Computed values

In the lab, Ba2MgMoO6 (Fm-3m) shows a band gap of 2.7 eV (powder, diffuse reflectance). Ba2MgMoO6 [Fm-3m] was studied in HSE06 hybrid DFT, where its computed energy band gap equals 3.46 eV.